KTaO₃ (Cmmm) | MS2 (remark: doubtful: it includes the strain energy of another functional's geometry) | ΔHf: -2.7 eV atom⁻¹; vs measured: KTaO3 (perovskite, Pm-3m): formation enthalpy = -1408 kJ/mol (powder, calorimetry)
SrCu₂Ge (R3̄m) | HSE06 hybrid DFT (remark: doubtful: it includes the strain energy of another functional's geometry) | ΔHf: -0.3 eV atom⁻¹
K₂CuI (Cmcm) | DFT-LDA | ΔHf: -0.7 eV atom⁻¹
Ag2CdGeTe4 (I-42m) | MACE-MPA-0 (machine-learned potential) | ΔHf: -0.2 eV atom⁻¹
rhombohedral BiAlO₃ | DFT-LDA (remark: doubtful: it includes the strain energy of another functional's geometry) | ΔHf: -2.5 eV atom⁻¹
Cd3Hg3Se2S4 (Cm) | GGA-PBEsol | ΔHf: -0.4 eV atom⁻¹
Sn₇Ge₃PbSi (P3m1) | optPBE-vdW | ΔHf: 0.1 eV atom⁻¹
NiB (Cmcm) | HSE06 hybrid DFT (remark: doubtful: it includes the strain energy of another functional's geometry) | ΔHf: -0.2 eV atom⁻¹; vs measured: formation enthalpy = -46.4 kJ/mol (orthorhombic, 298 K)
Mg₂Zn₅O₇ (R3m) | DFT-LDA (remark: doubtful: it includes the strain energy of another functional's geometry) | ΔHf: -2.1 eV atom⁻¹
RuCuGa (P4/nmm) | vdW-DF-cx (remark: doubtful: it includes the strain energy of another functional's geometry) | ΔHf: -0.1 eV atom⁻¹
HfMoS₂Te₂ (P6̄m2) | r²SCAN+rVV10 | ΔHf: -1.0 eV atom⁻¹
In₂BAl₂Sb₅ (Imm2) | GGA-PBEsol | ΔHf: 0.1 eV atom⁻¹
Ag₂ZnSiSTe₃ (Cm) | TM | ΔHf: -0.1 eV atom⁻¹
SrPt5 (P6/mmm) | r²SCAN+rVV10+SOC | ΔHf: -0.5 eV atom⁻¹
In4BiSb3 (I4mm) | HSE06+D3(BJ) | ΔHf: 0.0 eV atom⁻¹
TiSn₃S₆Te₂ (P3m1) | r²SCAN+D3(BJ) | ΔHf: -0.7 eV atom⁻¹
TaMo2 (Cmcm) | AM05 (remark: doubtful: it includes the strain energy of another functional's geometry) | ΔHf: -0.1 eV atom⁻¹
Cd₇ZnTe₈ (P3m1) | r2SCAN meta-GGA | ΔHf: -0.6 eV atom⁻¹
Cd₄SSe₂Te (C2/m) | HSE06 hybrid DFT | ΔHf: -0.5 eV atom⁻¹
Ba2SbCl (R-3m) | DFT-LDA | ΔHf: -1.7 eV atom⁻¹
HfZr₂ScGa₄Sb₄ (Imm2) | rSCAN (remark: doubtful: it includes the strain energy of another functional's geometry) | ΔHf: -0.5 eV atom⁻¹
MgPbGeO4 (Pmc21) | DFT-LDA (remark: doubtful: the cell isn't fully relaxed) | ΔHf: -1.5 eV atom⁻¹
In2Ge2ScGaTe6 (C2) | DFT-LDA (remark: doubtful: it includes the strain energy of another functional's geometry) | ΔHf: -0.3 eV atom⁻¹
Ti₆HfV₂In₃ (Cmmm) | r2SCAN meta-GGA | ΔHf: -0.1 eV atom⁻¹